Simulation summary

## PbGeSTe (Pmm2)
DFT (PBEsol) results
remark: without LO-TO splitting
top optical phonon: 151 cm-1

## Sn3Si7 (Imm2)
GFN1-xTB (tight binding) results
remark: without LO-TO splitting
top optical phonon: 479 cm-1

## fluorite titanium dioxide
DFT (PBEsol) results
remark: without LO-TO splitting
top optical phonon: 578 cm-1
experiment: TiO2 (rutile, P42/mnm): highest zone-centre phonon = 826 cm⁻¹ (single crystal, B2g mode)

## Re₂Pt₂SnSb (R3m)
PET-OMat-S (machine-learned potential) results
remark: without LO-TO splitting
top optical phonon: 206 cm-1

## Al2PAs (R3m), +1% biaxial strain in the (0001) plane, other dimensions held
DFT (PBEsol) results
remark: without LO-TO splitting
top optical phonon: 409 cm-1

## ordered Ga₀.₄Al₀.₆As (C2)
DFT (PBEsol) results
remark: without LO-TO splitting
top optical phonon: 352 cm-1

## ordered AlP₀.₄As₀.₄Sb₀.₂ (I4̄m2)
GFN1-xTB (tight binding) results
remark: without LO-TO splitting
top optical phonon: 425 cm-1

## ordered AlSb₀.₂₅As₀.₇₅ (P4̄3m), under biaxial strain of +1.5% in the (001) plane
DFT (PBE) results
remark: without LO-TO splitting
top optical phonon: 371 cm-1

## Sc2O3 (R3m)
rigid-ion Morse (force field) results
remark: without LO-TO splitting
top optical phonon: 850 cm-1
experiment: Sc2O3 (Ia-3): highest zone-centre phonon = 669 cm⁻¹ (powder, Raman)

## Ir₂ZnB₂ (I4/mmm)
DFT (PBE) results
remark: without LO-TO splitting
top optical phonon: 714 cm-1

## ordered GeS₀.₅Se₀.₅ (R3̄m)
PET-MAD-S 1.6 (machine-learned potential) results
remark: without LO-TO splitting
top optical phonon: 185 cm-1

## LiAgB₂C₂ (Imm2)
PET-OMAD-S (machine-learned potential) results
remark: without LO-TO splitting
top optical phonon: 1071 cm-1

## LiZnPS4 (I-4), -4.5% biaxial strain in the (001) plane
DFT (PBEsol) results
remark: without LO-TO splitting
top optical phonon: 541 cm-1

## zinc-blende SiGe (F-43m), +1.8% shear strain between [110] and [001]
r2SCAN meta-GGA results
remark: without LO-TO splitting
top optical phonon: 418 cm-1
experiment: Si0.5Ge0.5 (diamond-type random alloy, Fd-3m): highest zone-centre phonon = 490 cm⁻¹ (film, 300 K, Raman scattering)

## strontiofluorite (strontium fluoride)
r2SCAN+D3(BJ)-ATM results
remark: without LO-TO splitting
top optical phonon: 294 cm-1
experiment: highest zone-centre phonon = 383 cm⁻¹ (fluorite, 300 K)

## YSc₂In₂N₅ (R3̄m)
MACE-MPA-0 (machine-learned potential) results
remark: without LO-TO splitting
top optical phonon: 530 cm-1